PET-OMAD-S (machine-learned potential) gives CdTiBi₂ (space group R3m, No. 160) a lowest optical phonon frequency at Γ (imaginary shown as negative) of 51.75 cm⁻¹.
Tersoff (force field) predicts that 4H-silicon carbide (-1.6% (0001) biaxial strain) has a V/N of 10 Å³/atom. Experiment gives unstrained SiC (R3m) a volume of 10.33 Å³/atom (diffraction).
DFT (PBE) gives Ba₄HfZrTi₂O₁₂ (space group Amm2, No. 38) (-2% (100) biaxial strain) a V/N of 14 Å³/atom.
DFT (PBE) predicts that LiCuIn2Se4 (space group I-4) (-3.6% biaxial strain in the (001) plane) has an E(ε) − E(0) of 10.80 meV per atom and an average in-plane stress (σxx + σyy)/2 (tensile > 0) of -1.908 GPa.